rock-salt zirconium(III) nitride (space group Fm$\bar{3}$m, no. 225) | GGA-PBEsol | cell volume per atom 11.8 Å3/atom; vs observed: volume = 11.99 Å³/atom (diffraction)